Simulation summary

compound & symmetry & theory & remark & result & experimental value \\
\hline
Cs2LiTlF6 & Fm-3m & HSEsol & - & calculated E$_{g}$^dir 5.62 eV; calculated band gap with SOC 5.59 eV; density 5.98 g cm⁻³; energy relative to the most stable decomposition products 24 meV/atom & - \\
marcasite NaO$_{2}$ & - & hybrid DFT (HSE06) & - & calculated E$_{g}$^dir 2.66 eV & - \\
LaSe$_{2}$Tl & R$\bar{3}$m, no. 166 & hybrid DFT (HSE06) & - & calculated E$_{g}$^dir 2.68 eV & - \\
Mo$_{3}$O$_{8}$Zn$_{2}$ & R3m, no. 160 & hybrid DFT (HSE06) & - & calculated E$_{g}$^dir 2.60 eV & Mo3O8Zn2 (P63mc): smallest direct gap = 1.9 eV (single crystal, photoelectrochemical photocurrent spectrum) \\
Dy2CoTiO6 & P21/c & DFT (r2SCAN) & 4f levels left out & calculated E$_{g}$^dir 1.52 eV & - \\
F$_{2}$MoO & P2/m, no. 10 & r2SCAN+U & - & calculated E$_{g}$^dir 0.70 eV & - \\
Br$_{2}$O$_{3}$Si$_{2}$ & R3, no. 146 & r2SCAN+rVV10 & - & calculated E$_{g}$^dir 5.25 eV & - \\
Ba$_{2}$LuNbO$_{6}$ & R$\bar{3}$, no. 148 & hybrid DFT (HSE06) & - & calculated E$_{g}$^dir 4.62 eV; density 7.22 g cm⁻³; energy relative to the most stable decomposition products -59 meV/atom & - \\
CoNiO$_{5}$P & Imma, no. 74 & DFT (r2SCAN) & - & calculated E$_{g}$^dir 1.29 eV & - \\
ordered K$_{2.5}$Na$_{0.5}$P & P3m1, no. 156 & hybrid DFT (HSE06) & - & calculated E$_{g}$^dir 0.92 eV & - \\
kesterite Ag$_{2}$MnSe$_{4}$Sn & - & DFT (r2SCAN) & - & calculated E$_{g}$^dir 0.67 eV & - \\
Cl$_{4}$FPa & I4/m, no. 87 & hybrid DFT (HSE06) & - & calculated E$_{g}$^dir 4.04 eV & - \\
NiO$_{6}$SrTi$_{2}$ & R3, no. 146 & r2SCAN+U & - & calculated E$_{g}$^dir 3.56 eV & - \\
BiKSr & Pnma, no. 62 & hybrid DFT (HSE06) & - & calculated E$_{g}$^dir 1.28 eV & - \\
Cl$_{4}$Cr$_{2}$NiS$_{2}$ & P$\bar{1}$, no. 2 & r2SCAN+rVV10 & - & calculated E$_{g}$^dir 1.51 eV & - \\
CrO$_{3}$V & R3c, no. 161 & r2SCAN+rVV10 & - & calculated E$_{g}$^dir 0.24 eV & - \\
TlTaSe3 & Pnma & hybrid DFT (HSE06) & - & calculated E$_{g}$^dir 0.65 eV & - \\
Cs$_{3}$Te$_{4}$V & I$\bar{4}$3m, no. 217 & hybrid DFT (HSE06) & - & calculated E$_{g}$^dir 1.70 eV & - \\
CsLaTe$_{2}$ & R$\bar{3}$m, no. 166 & hybrid DFT (HSE06) & - & calculated E$_{g}$^dir 2.73 eV & - \\
Cs3LuCl6 & P21/c & hybrid DFT (HSE06) & - & calculated E$_{g}$^dir 6.54 eV; density 3.37 g cm⁻³; energy relative to the most stable decomposition products -11 meV/atom & - \\
AuCl$_{6}$CuK$_{2}$ & C2/m, no. 12 & HSEsol & - & calculated E$_{g}$^dir 1.48 eV; calculated band gap with SOC 1.49 eV; density 3.45 g cm⁻³; energy relative to the most stable decomposition products 31 meV/atom & - \\
GaLiO$_{2}$ & I$\bar{4}$2d, no. 122 & hybrid DFT (HSE06) & - & calculated E$_{g}$^dir 5.08 eV; density 4.19 g cm⁻³ & GaLiO2 (Pna21): band gap = 5.2 eV; GaLiO2 (orthorhombic, Pna21): density = 4.175 g/cm³ \\
CsLuZnTe3 & Cmcm & hybrid DFT (HSE06) & - & calculated E$_{g}$^dir 2.13 eV & - \\
Y4OsBrCl3 & P-1 & HSEsol & - & calculated E$_{g}$^dir 1.26 eV; calculated band gap with SOC 1.09 eV; density 5.17 g cm⁻³; energy relative to the most stable decomposition products 3 meV/atom & - \\